Calculated properties

r2SCAN gives rhombohedral Zr2Hf2C3N in R-3m, rhombohedral (-2.4% biaxial strain parallel to (0001)) a density of states within about 0.2 eV of the Fermi level of 0.164 states/eV per atom.
PBEsol predicts that Fe2CoNi2 in I4mm (remark: doubtful) has a density of states within about 0.2 eV of the Fermi level of 0.967 states/eV per atom and a spin polarisation near the Fermi level of -49.51 %.
PBE+D3(BJ) gives TiVS4 in P-3m1 a density of states within about 0.2 eV of the Fermi level of 0.409 states/eV per atom, a spin polarisation near the Fermi level of 6.91 % and a largest spin moment on one atom of 0.640 μB.
PBEsol gives monoclinic TaSi3CGe3 in Cm, monoclinic a density of states within about 0.2 eV of the Fermi level of 0.445 states/eV per atom.
PBEsol gives orthorhombic CuLi2O2 in Immm, orthorhombic a density of states within about 0.2 eV of the Fermi level of 0.092 states/eV per atom, a spin polarisation near the Fermi level of -3.63 % and a largest spin moment on one atom of 0.558 μB. Experimentally, it has an ordered moment of 0.96 μB (orthorhombic Immm, for Cu, powder neutron diffraction).
revTPSS predicts that tetragonal In2ZnAgPt4 in P4/mmm, tetragonal has a density of states within about 0.2 eV of the Fermi level of 0.227 states/eV per atom.
WC predicts that tetragonal Ti2GeSi in P4/mmm, tetragonal has a density of states within about 0.2 eV of the Fermi level of 0.613 states/eV per atom and a mean Fermi velocity of 3.780 10⁵ m/s.
LDA predicts that TiNb3Al2C2 in P3m1 (+2.4% biaxial strain in the (0001) plane) has a density of states within about 0.2 eV of the Fermi level of 0.436 states/eV per atom.
LDA gives Co2NBr in P3m1 (remark: doubtful) a density of states within about 0.2 eV of the Fermi level of 1.044 states/eV per atom, a mean Fermi velocity of 1.658 10⁵ m/s, a spin polarisation near the Fermi level of -22.91 % and a largest spin moment on one atom of 1.532 μB.
PBE gives cubic CdSb in Fm-3m, cubic a density of states within about 0.2 eV of the Fermi level of 0.567 states/eV per atom and a mean Fermi velocity of 10.24 10⁵ m/s.
LAK gives tetragonal RuSrO3 in I4/mcm, tetragonal a density of states within about 0.2 eV of the Fermi level of 0.246 states/eV per atom, a spin polarisation near the Fermi level of -90.67 % and a largest spin moment on one atom of 1.401 μB. In experiments on RuSrO3 (perovskite, Pnma), the ordered moment is 1.4 μB (for Ru, neutron diffraction).
GFN1-xTB (tight binding) gives rhombohedral NbSi3CGe3 in R3m, rhombohedral a density of states within about 0.2 eV of the Fermi level of 1.630 states/eV per atom, a shear modulus (Hill average) of 15.22 GPa, a Young's modulus (Hill average) of 40.92 GPa, an elastic constant C11 of 45.06 GPa, an elastic constant C12 of 27.25 GPa and an elastic constant C13 of 47.71 GPa.
PBEsol gives trigonal WTaC in P3m1, trigonal a density of states within about 0.2 eV of the Fermi level of 0.326 states/eV per atom and a mean Fermi velocity of 6.760 10⁵ m/s.
WC gives trigonal Pt2CoFe3 in P3m1, trigonal a density of states within about 0.2 eV of the Fermi level of 1.143 states/eV per atom, a spin polarisation near the Fermi level of -62.70 % and a largest spin moment on one atom of 2.785 μB.
RPBE predicts that SrZn2Sb2 in P-3m1 (+3% uniaxial strain along [11-20], other dimensions held) (remark: doubtful) has a density of states within about 0.2 eV of the Fermi level of 0.042 states/eV per atom.
optB88-vdW predicts that monoclinic Al2AsN in Cm, monoclinic has a density of states within about 0.2 eV of the Fermi level of 0.032 states/eV per atom.